{"formula": "InSe", "case": "2D form, +0.75% biaxial strain in its plane", "xc": "HSE06@PBE", "calculated direct gap Eg,dir [eV]": 2.324}
{"formula": "Al3As2Sb", "sg": "I-4m2", "xc": "HSE03", "calculated direct gap Eg,dir [eV]": 1.738}
{"formula": "Zn₅MgSe₆", "sg": "R3", "xc": "DFT (PBE)", "calculated direct gap Eg,dir [eV]": 1.483}
{"formula": "CdPb3STe3", "sg": "Pmm2", "xc": "DFT (PBEsol)", "calculated direct gap Eg,dir [eV]": 0.908}
{"formula": "SnSiO₄", "sg": "Cmmm", "case": "-1% biaxial strain in the (001) plane", "xc": "HSE06 hybrid DFT", "calculated direct gap Eg,dir [eV]": 4.202}
{"formula": "α-quartz SiO₂", "sg": "P3₂21", "case": "at 4.5 GPa", "measured": "SiO2 (P42/mnm) at ambient pressure: optical gap 8.75 eV (single crystal, 290 K, optical absorption threshold)", "xc": "HSE06@PBE", "calculated direct gap Eg,dir [eV]": 8.376}
{"formula": "Cu2GaAlO4", "sg": "P-3m1", "case": "-1% uniaxial strain along [11-20]", "xc": "DFT-LDA", "calculated direct gap Eg,dir [eV]": 2.300}
{"formula": "Hf4ZrS2Se8", "sg": "P-3m1", "xc": "HSE06@PBE", "calculated direct gap Eg,dir [eV]": 2.133}
{"formula": "Ba2BiTaO6", "sg": "C2/m", "measured": "Ba2BiTaO6 (R-3): band gap 3.2 eV (film, 40 nm, optical absorption)", "xc": "DFT (PBEsol)", "calculated direct gap Eg,dir [eV]": 2.437}
{"formula": "rock salt CsCl", "sg": "Fm-3m", "case": "at 2 GPa", "measured": "CsCl (Pm-3m) at ambient pressure: band gap 8.1 eV", "xc": "PBE0@PBE", "calculated direct gap Eg,dir [eV]": 7.319}
{"formula": "B4 MgS", "xc": "HSE06 hybrid DFT", "calculated direct gap Eg,dir [eV]": 4.451}
{"formula": "InPS₄", "sg": "I-4", "measured": "band gap 3.44 eV", "xc": "GLLB-SC", "calculated direct gap Eg,dir [eV]": 4.211}
{"formula": "SnZn₂SiO₆", "sg": "R3", "case": "+2.25% shear strain between [0001] and [1-100]", "xc": "optB88-vdW", "calculated direct gap Eg,dir [eV]": 1.722}
{"formula": "Ag₅PS₄Cl₂", "sg": "Amm2", "case": "+2.25% shear strain between [001] and [100]", "xc": "PBE0@PBE", "calculated direct gap Eg,dir [eV]": 3.639}
{"formula": "TiZrBa₂O₆", "sg": "P4/mmm", "case": "+2.4% uniaxial strain along [110]", "xc": "HSE06 hybrid DFT", "calculated direct gap Eg,dir [eV]": 3.257}
{"formula": "Bi₂As₄Se₆Te₃", "case": "2D form", "xc": "r2SCAN meta-GGA", "calculated direct gap Eg,dir [eV]": 0.895}
{"formula": "AlBP₂", "sg": "P-4m2", "xc": "GW (G₀W₀@PBE)", "calculated direct gap Eg,dir [eV]": 1.652}
{"formula": "HfSSe", "sg": "P3m1", "case": "+1.5% uniaxial strain along [1-100], other dimensions held", "xc": "DFT-LDA", "calculated direct gap Eg,dir [eV]": 1.309}
{"formula": "KAlTe2", "sg": "I4/mcm", "xc": "GLLB-SC", "calculated direct gap Eg,dir [eV]": 3.281}
{"formula": "In3GaTeSe3", "sg": "P3m1", "xc": "HSE06@PBE", "calculated direct gap Eg,dir [eV]": 0.839}
{"formula": "antifluorite Li₂Te", "xc": "RPBE+D3", "calculated direct gap Eg,dir [eV]": 3.440}
{"formula": "BiAuCl₄", "sg": "Cmmm", "xc": "r2SCAN+D3(BJ)", "calculated direct gap Eg,dir [eV]": 1.229}
{"formula": "GeTe", "case": "2D form", "xc": "DFT (PBEsol)", "calculated direct gap Eg,dir [eV]": 0.769}
{"formula": "Ga4TeSe2S", "sg": "P3m1", "case": "-3% biaxial strain in the (0001) plane", "xc": "HSE06 hybrid DFT", "calculated direct gap Eg,dir [eV]": 1.329}
{"formula": "MoWTe₄", "sg": "Pmma", "case": "-1% uniaxial strain along [001]", "xc": "PBE0@PBE", "calculated direct gap Eg,dir [eV]": 1.918}
{"formula": "BaCaYAsO6", "sg": "F-43m", "xc": "PW91", "calculated direct gap Eg,dir [eV]": 3.262}
{"formula": "alpha-Si3N4", "sg": "P31c", "case": "at 1.5 GPa", "measured": "Si3N4 (P31c) at ambient pressure: optical gap 5.6 eV (powder, diffuse reflectance edge)", "xc": "HSEsol", "calculated direct gap Eg,dir [eV]": 6.033}
{"formula": "ZnGeN₂", "sg": "R-3m", "measured": "ZnGeN2 (Pna21): band gap 3.4 eV (photoluminescence)", "xc": "HSE06@PBE", "calculated direct gap Eg,dir [eV]": 2.081}
{"formula": "Cs₂PNO₆", "sg": "Pm", "case": "-2% biaxial strain in the (100) plane", "xc": "WC", "calculated direct gap Eg,dir [eV]": 3.027}
{"formula": "zinc blende CdSe", "sg": "F-43m", "case": "+1.5% biaxial strain in the (111) plane, other dimensions held", "measured": "unstrained CdSe (zincblende, F-43m): band gap 1.7 eV (300 K)", "xc": "GW (G₀W₀@PBE)", "calculated direct gap Eg,dir [eV]": 1.139}
{"formula": "Pb₄SSe₃", "sg": "Pmmm", "xc": "DFT (PBE)", "calculated direct gap Eg,dir [eV]": 0.193}
{"formula": "Al₂InP₃", "sg": "P3m1", "case": "-1% uniaxial strain along [1-100]", "xc": "HSE06@PBE", "calculated direct gap Eg,dir [eV]": 2.510}